Simulation summary

Crystal, Symmetry, Case, experimental value, Theory, Remark, Highest Γ-point phonon frequency [cm-1]
NaScF4, R-3m, -, -, PBEsol, without LO-TO splitting, 479
MoP, P-6m2, -3% axial strain in the [11-20] direction, "unstrained MoP (P-6m2): highest zone-centre phonon 409 cm⁻¹ (single crystal, Raman at room temperature)", MACE-MPA-0 (machine-learned potential), without LO-TO splitting, 232
Al3AsP2, P3m1, -3.6% axial strain in the [0001] direction, -, r²SCAN+D3(BJ)-ATM, without LO-TO splitting, 468
BaMoSe4, I41/a, -, -, WC, without LO-TO splitting, 358
TaW, Cmmm, -, -, CHGNet 0.3.0 (machine-learned potential), without LO-TO splitting, 88
CuAu-ordered Ga0.5Al0.5N, P-4m2, (110) plane strained biaxially by +3%, -, PBEsol, without LO-TO splitting, 673
ordered Sc0.125In0.875N, C2/m, -, -, GFN1-xTB (tight binding), without LO-TO splitting, 558
Al2GaP3, P3m1, (0001) plane strained biaxially by -2.4%, -, LDA, without LO-TO splitting, 463